Calculated properties

With HSE06, we obtain for monoclinic zirconium platinum sulfide ZrPtS4 in #10 (under biaxial strain of -1.6% in the (100) plane) a calculated minimum direct band gap of 1.594 eV.

With B3LYP, we obtain for orthorhombic Cd3HgS2Se2 in #25 a calculated minimum direct band gap of 1.529 eV.

With HSE06@PBE, we obtain for M'-YTaO4 in P2/c a calculated minimum direct band gap of 6.372 eV. When YTaO4 (C2/c) is measured, the band gap is 5.0 eV (transmittance).

With PBE0, we obtain for In2AlSbAs2 in I-4m2 (-1% biaxial strain in the (001) plane) a calculated minimum direct band gap of 1.020 eV.

With r2SCAN, we obtain for cubic WGeO4 in #198 a calculated minimum direct band gap of 3.916 eV.

Calculations on trigonal W3MoSe7Te in #156 (uniaxial strain ∥ [1-100]: +3%) with PBE0@PBE yield a calculated minimum direct band gap of 2.147 eV.

With HSE06, we obtain for orthorhombic Pb4SSeTe2 in #25 (under biaxial strain of -0.8% in the (001) plane) a calculated minimum direct band gap of 0.872 eV.

Calculations on rhombohedral lithium tantalum niobium oxide Li2TaNbO6 in #146 (+1.6% equibiaxial strain in (0001), other strain components zero) with mBJ yield a calculated minimum direct band gap of 4.384 eV.

Calculations on trigonal GeSi5C6 in #156 (uniaxial strain ∥ [11-20]: +1.5%) with HSE06@PBE yield a calculated minimum direct band gap of 4.115 eV.

Calculations on S in P3121 (at 1.5 GPa) with r²SCAN+rVV10+SOC yield a calculated minimum direct band gap of 2.271 eV.

Calculations on trigonal SiC in #156 ([0001], [1-100] shear strain component = +3.38%) with GW (G0W0@PBEsol) yield a calculated minimum direct band gap of 3.700 eV. As measured, unstrained SiC (3C, F-43m) has a smallest direct gap of 6.0 eV (298 K).

Calculations on trigonal Mg2SiO4 in #164 with PBEsol yield a calculated minimum direct band gap of 4.680 eV. Experimentally, Mg2SiO4 (forsterite, Pnma) has a band gap of 7.8 eV.

With HSE06, we obtain for rhombohedral lead hafnium oxide PbHfO3 in #160 (under biaxial strain of +1% in the (0001) plane) a calculated minimum direct band gap of 4.094 eV. Measurements on unstrained PbHfO3 (perovskite, Pbam) find a band gap of 3.4 eV (optical measurement).

With PBE0, we obtain for trigonal indium gallium aluminum nitride InGaAlN3 in #156 a calculated minimum direct band gap of 2.638 eV.

Calculations on cubic ThO2 ([001], [110] shear strain component = +3.6%) with HSEsol yield a calculated minimum direct band gap of 6.139 eV. In experiments on unstrained ThO2 (Fm-3m), the band gap is 5.75 eV.

Calculations on tetragonal ordered Zr0.5Ti0.5O2 in #115 with revPBE yield a calculated minimum direct band gap of 2.447 eV. Measurements on Zr0.5Ti0.5O2 (alloy, Pbcn) find a band gap of 3.65 eV (diffuse reflectance at room temperature).

With PBEsol, we obtain for CdZnTe2 in P3m1 (+3% biaxial strain in the (0001) plane) a calculated minimum direct band gap of 0.710 eV.

With GW (G0W0@PBE), we obtain for β-GaN (under biaxial strain of +1.2% in the (110) plane) a calculated minimum direct band gap of 2.654 eV. Experiment gives unstrained GaN (β, F-43m) a band gap of 3.23 eV (300 K, direct).

With PBE, we obtain for tetragonal ordered Ge0.2Si0.8C in #119 (constrained to the PbSi4C5 lattice) a calculated minimum direct band gap of 1.939 eV.

Calculations on tetragonal tungsten sulfide WS3 in #130 with PBEsol yield a calculated minimum direct band gap of 0.927 eV.

With PBEsol0, we obtain for rutile TiO2 in #136 a calculated minimum direct band gap of 4.037 eV. When TiO2 (P42/mnm) is measured, the smallest direct gap is 3.2 eV (rutile).

Calculations on CuPt-ordered InP0.5As0.5 in #160 with HSEsol yield a calculated minimum direct band gap of 0.757 eV.

Calculations on a 2D form of molybdenum selenide MoSe2 (-1% equibiaxial in-plane strain) with PBEsol yield a calculated minimum direct band gap of 1.692 eV.

Calculations on SnGeSi2O8 in P2/m (-2.4% biaxial strain in the (001) plane) with HSE06@PBE yield a calculated minimum direct band gap of 4.421 eV.